Fe2Si (P-3m1) by PBEsol+DMFT at 600 K with a fixed double counting, paramagnetic -> paramagnet's gap by DMFT 0.0 eV, largest instantaneous local moment along one axis by DMFT 2.58 μB, paramagnet's largest lasting local moment along one axis by DMFT 2.31 μB
NiMn2NbAs2 (Pmc21) by DFT-r2SCAN -> bulk modulus 129 GPa
CuZnTe2 (I-42d), (001) surface by r2SCAN+rVV10 -> surface energy 0.53 J/m2
rock-salt SrTe by DFT-HSE06 -> calculated least direct gap 3.29 eV, calculated band gap with spin-orbit coupling 2.19 eV; vs measured: smallest direct gap 3.6 eV (optical spectroscopy)
rock-salt SrS (Fm-3m) by DFT-r2SCAN -> volume 27.6 Å³/atom; vs measured: volume 27.27 Å³/atom (diffraction)
AlSI (P21/m) by DFT-r2SCAN -> net magnetic moment 0.00 μB/atom
BeSiAsP (I212121), (011)-oriented surface by DFT-r2SCAN -> surface energy 1.15 J/m2
Ni2MgSc6 (Immm), (110)-oriented surface, NSP calculation by DFT-r2SCAN -> surface energy 1.17 J/m2
SnMgCu2Te4 (I-42m) by DFT-HSE06 -> calculated band gap 0.93 eV
CdLiCl3 (C2/m) by DFT-r2SCAN -> volume 22.6 Å³/atom
SiF4 (I-43m) by DFT-HSE06 -> calculated least direct gap 10.96 eV
ZrCa4N4 (P-1), (111)-oriented surface by r2SCAN+rVV10 -> surface energy 1.36 J/m2